Computed values

Within vdW-DF-C09, AlPt5P (space group P4/mmm) is found to have a mean atomic volume of 15.0 A^3/atom.
HgNi (space group Pm-3m) ((001)-plane biaxial strain: -0.75%) was studied in PBEsol, where its mean atomic volume equals 14.7 A^3/atom. In the lab, unstrained HgNi (P4/mmm) shows a volume of 13.99 Å³/atom (diffraction).
CaGeMg (space group F-43m) was studied in PBEsol, where its mean atomic volume equals 25.2 A^3/atom.
AlAs3Ga3P (space group R3m) ((11-20)-plane biaxial strain: +1.2%) was studied in r2SCAN+rVV10, where its mean atomic volume equals 22.3 A^3/atom.